Simulation summary

Compound, Space group, Case, Functional, Remark, Result, observed
Mo(NH)Br4* rearrangement to Mo(HBr)NBr3* over Mo/N-terminated β-Mo2N(001), -, -, harmonic transition-state theory on r²SCAN+rVV10//rev-vdW-DF2, the same calculation in rev-vdW-DF2 missed its lab check on barriers; no saddle was found on the path, log10 of the forward rate constant in s⁻¹ (200 °C) -3.0; log10 of the forward rate constant in s⁻¹ (300 °C) 0.2; log10 of the forward rate constant in s⁻¹ (400 °C) 2.4; log10 of the backward rate constant in s⁻¹ (300 °C) 9.9, -
cubic Y2O3, Ia-3, "Ca on Y's site next to Zr on Y's site, charge -1, spin 1/2, on the Y site with 6 O at a mean 2.28 Å and the Y site with 6 O at a mean 2.28 Å, about C1 symmetry, nucleus: O with 1 Zr at 2.17 Å, 2 Y at 2.26 to 2.35 Å and 1 Ca at 2.44 Å, 2.17 Å from the atom with the most spin", DD-PBE0 on HSE06 geometries, -, isotropic ¹⁷O hyperfine coupling a -14.2 MHz; axial ¹⁷O hyperfine coupling b (A∥ = a + 2b) -1.79 MHz; quadrupole coupling eQVzz/h of ¹⁷O -1.42 MHz; net spin on the atom (in its Voronoi cell) 0.014 electrons, -
clean (110) surface of RuO2, -, "reaction N2H4 → NHNH2* + H* (dissociative adsorption), lateral cell area of 1.18 nm²", r²SCAN+rVV10, not checked against measurements; r2SCAN+rVV10's magnetism here may be an artefact, adsorption energy before reaction (negative if bound) -2.57 eV; reaction energy (from the separated reactants to the product) -2.52 eV, -
near-interface O interstitial in HfO2/Si(001), -, "0.5 Å into the amorphous HfO2 from interface 1, the upper (001) face of Si against HfO2, bonded to 1 Hf + 2 Si at charge 0, bonded to 1 Hf + 1 Si at charge -2, Fermi level at the VBM of Si, against O2 molecules", r²SCAN, one site in one model; includes a wider rearrangement of the stack; not converged with the cell's size; not checked against measurements, formation energy (charge -2) -1.82 eV, -
"Y-W co-doped m-Hf0.5Zr0.5O2 (P21/c), 6.25 cat% Y and 3.12 cat% W", -, "fully relaxed Zr15Hf14Y2WO64 supercell, one special quasi-random structure", r²SCAN+rVV10, -, mean Born effective charge of Y 3.97 e; mean Born effective charge of Hf 5.21 e; mean Born effective charge of Zr 5.27 e; mean Born effective charge of W 6.67 e; mean Born effective charge of O -2.60 e, -
hexagonal Co, No. 194, "(40-41)-oriented surface, non-reconstructed, misoriented from (10-10), terraces capped by a narrowly spaced plane pair, energetically preferred edge termination at the PBEsol level, its lowest-coordination site being Co with 8 nearest neighbors", LDA on rescaled PBEsol geometries, not checked against measurements, work function 5.15 eV, "Co (hcp, P63/mmc): work function 4.92 eV (He I UPS)"
gas-phase dissociative electron attachment e⁻ + MnCpF → MnCp⁻ + F, -, -, CCSD(T)//ωB97X-D3(BJ), not checked against measurements, thermochemical threshold energy at 0 K 4.84 eV, -
"In-Ga-Zn oxide (amorphous, 5:1:6 metal atomic ratio)", -, "Zn atom (with a share of the trapped electrons; neighbours O at 1.97, 1.98 and 2.06 Å; nearest metal In at 2.60 Å; 1.74 Å from the defect) at an O vacancy (charge 0; the missing O was bonded to 1 In and 2 Zn; nearest metals In at 1.3 Å, Zn at 1.7 Å, Zn at 2.7 Å, Zn at 2.8 Å and Zn at 3.2 Å)", LAK on r²SCAN geometries, such values missed their lab check; a learned potential made the glass; includes a lasting rearrangement of the glass, quadrupole coupling C_Q of ⁶⁷Zn 6.6 MHz; field-gradient asymmetry η 0.59, -
In-Zn-O in the amorphous phase (In:Zn at. ratio 1:1), -, "O atom (neighbours Zn at 1.93 Å (which has 4 O), Zn at 2.04 Å (4 O), In at 2.20 Å (5 O), In at 2.43 Å (6 O); 2.5 Å from the defect) at an O vacancy holding one H (charge +1; as H on metal; the missing O was bonded to 2 In and 2 Zn; nearest metals Zn at 1.9 Å, In at 2.1 Å, In at 2.2 Å, Zn at 2.3 Å and Zn at 3.0 Å)", r²SCAN ΔSCF, "not checked against measurements; a learned potential made the glass; without the cell's charged background, about 0.2 eV higher per unit of positive charge", core-level O 1s binding-energy shift (relative to its element's mean in the defect-free film) 0.23 eV, -
gas-phase abstraction reaction between Al(N(CH3)2)3 and CH3 producing Al(CH3NCH2)(N(CH3)2)2 plus CH4, -, -, ωB97M-V//ωB97X-D3(BJ), -, Eckart tunneling factor at the highest transition state (100 °C) 4.5; Eckart tunneling factor at the highest transition state (200 °C) 2.5; Eckart tunneling factor at the highest transition state (300 °C) 1.8; Eckart tunneling factor at the highest transition state (400 °C) 1.5, -
"SiH3CH3/Mo3Si(110) (Si termination, N(CH3)2 precoverage 3.7 nm⁻²)", -, lateral cell area: 1.35 nm², rev-vdW-DF2, "this method missed its lab check on clean surfaces; the layer rearranges into a higher form than its reference, and a lower one may exist; the search may have missed a lower arrangement of the layer", adsorption energy (negative if bound) -1.04 eV; change in adsorption energy from the clean surface (positive if weaker) 0.38 eV, -
wurtzite GaN, -, "As_N-F_N associate, M_tot = 1 μ_B at q = +1, M_tot = 0 μ_B at q = 0", DD-r²SCAN, "one charge is never the lowest (negative U); from an extrapolated curve; such barriers missed their lab check, and real ones can be far lower", classical capture barrier from the configuration-coordinate curves (hole capture at charge 0) 0.61 eV, -
Si dangling bond (backed by three C) with P in place of the Si near the interface of nitrided SiO2 on the polar faces of 4H-SiC, -, "nitrided SiO2/4H-SiC interface 1 (Si face, (0001)), 0.7 Å into the 4H-SiC", HSE, one site in one model, "net spin moment (charge state 0) 0.00 μB; length of the P atom's shortest bond, to C (charge state 0) 1.899 Å; intrinsic atomic orbital (IAO) charge of the P atom (charge state 0) 0.54 e", -
"In-Ga-Zn oxide (amorphous, 10:1:1 metal atomic ratio)", -, "O atom (bonded to 3 In and 1 Ga at 1.86 to 2.61 Å), defect-free quenched configuration #5", r²SCAN with semicore states, such values missed their lab check; a learned potential made the glass, quadrupole coupling C_Q of ¹⁷O 2.57 MHz, -
α-Al2O3, R-3c, "C on O's site next to Si on Al's site, charge +1, spin 1, about C1 symmetry, nucleus: Al with 5 O at 1.84 to 1.98 Å and 1 C at 2.00 Å, 2.0 Å from the atom with the most spin", PBEsol on HSE06 geometries, the isotropic part lacks core polarization, isotropic ²⁷Al hyperfine coupling a 20.1 MHz; axial ²⁷Al hyperfine coupling b (A∥ = a + 2b) 4.80 MHz, -
α-quartz SiO2, -, "v_O-v_Si associate, energetically preferred configuration in each charge state", HSE, depends on the cell's size; not checked against measurements, lowest principal value of the elastic dipole (positive if it expands the crystal) (charge 0) -33.7 eV; middle principal value of the elastic dipole (positive if it expands the crystal) (charge 0) -9.2 eV; highest principal value of the elastic dipole (positive if it expands the crystal) (charge 0) 15.7 eV, -
gas-phase proton-transfer reaction RhF5I + HI → RhF4I2 + HF, -, -, transition-state theory with Eckart tunneling on ωB97M-V//ωB97X-D3(BJ), "this method missed its lab check on rates; in ωB97M-V at 300 °C it's limited by collisions, so only an upper bound; spin-contaminated; a ground state's spin is unsure; needs a change of spin, so may be far slower; a far lower saddle may exist; overstated, as the saddle lies below the reactants; a path in another spin may be far faster", "log10 of the reaction probability per collision (100 °C, quartet path, high-pressure limit) 0.0; log10 of the reaction probability per collision (200 °C, quartet path, high-pressure limit) 0.0; log10 of the reaction probability per collision (300 °C, quartet path, high-pressure limit) 0.0; log10 of the reaction probability per collision (400 °C, quartet path, high-pressure limit) 0.0", -
fcc Cu Σ13 (431)[-111] symmetric tilt grain boundary containing F, -, one impurity atom per 0.98 nm², r²SCAN, not checked against measurements, free-surface segregation energy from a substitutional site in bulk Cu (negative if bound) (solute at its most stable site on either fracture surface) -2.75 eV, -
HF2⁻-induced splitting of the Hf–O bond in a water-solvated hafnium silicate cluster (HfF3-OSi(OH)3), -, "3 additional explicit water molecules, 1 M etchant, pathway in which the metal first binds the incoming group", LC-ωPBE-D3(BJ)/SMD//B3LYP-D4, "this method missed its lab check; includes the metal's uptake of water; the metal may hold too few waters; forms with a further bridge, which can be much lower, were left out", "Gibbs energy of the fourth transition state relative to the separated reactants (Hf-O breaks, 25 °C) -98.1 kJ/mol", -
(0001) surface of β-Si3N4 terminated by Cl (6.0 nm⁻²) and NH (6.0 nm⁻²), -, "etch step (*N)2(*NH)SiCl + HF(g) → (*N)2SiClF + *NH2 (HF breaking the Si-N back bond (to *NH)), 1.50 nm² slab model", RPBE//r²SCAN+rVV10, not checked against measurements; other bonds change too, "reaction energy (from the separated reactants to the product, at the best site found) 1.77 eV", -
B migration at Ru(10-11) (toward the bulk), -, "1.5 × 10¹⁴ B atoms/cm², migration from the most favorable site no deeper than 2.15 Å to the most favorable one 2.15–4.3 Å deep", RPBE + harmonic transition-state theory on rescaled rev-vdW-DF2 geometries and vibrations, not checked against measurements; a host atom moved far off its site, log10 of the rate constant in s⁻¹ (200 °C) -10.6; log10 of the rate constant in s⁻¹ (300 °C) -6.5; log10 of the rate constant in s⁻¹ (400 °C) -3.7, -
Ga-Zn-O in the amorphous phase (Ga:Zn at. ratio 1:5), -, "O atom (bonded to 2 Ga and 2 Zn; 3.87 Å from the defect) at interstitial H (charge -1; as H on metal; nearest metals Zn at 1.6 Å, Zn at 1.8 Å, Zn at 3.1 Å, Zn at 3.2 Å and Ga at 3.3 Å)", r²SCAN, "such values missed their lab check; a learned potential made the glass; usually not the lowest form at this charge; the sign means little, as η is near 1", quadrupole coupling C_Q of ¹⁷O -3.85 MHz; field-gradient asymmetry η 0.99, -
isolated slab with 6 metal-atom layers built from bulk P42/nmc Hf0.5Zr0.5O2 in the (101) orientation, -, "indexed on a 3.6 × 3.6 × 5.2 Å cell, Hf and Zr in alternate planes, with 2 H2O taken up on each face, doped with 1 Ge for Hf per 45 Å² cell, dopants in the outermost cation layer at the face with the higher vacuum level before doping", r²SCAN on r²SCAN+rVV10 geometries, not checked against measurements; sensitive to the arrangement of H, change on doping in the vacuum-level step (face with the higher vacuum level before doping minus face with the lower vacuum level before doping) -0.16 eV, -
"HF-mediated aqueous cleavage of the Hf-O bond, doped/mixed HfO2 cluster model Hf(OH)3-OY(OH)2(H2O)", -, "3 additional explicit water molecules, 1 M etchant, pathway in which the metal first binds the incoming group", r²SCAN-D4/SMD//B3LYP-D4, "this method missed its lab check; includes the metal's uptake of water; the metal may hold too few waters; forms with a further bridge, which can be much lower, were left out", "Gibbs energy of the reactant complex relative to the separated reactants (25 °C) -116.2 kJ/mol; Gibbs energy of the second transition state relative to the separated reactants (Hf-O breaks and H transfer, 25 °C) -99.5 kJ/mol; Gibbs energy of the product complex relative to the separated reactants (25 °C) -126.4 kJ/mol", -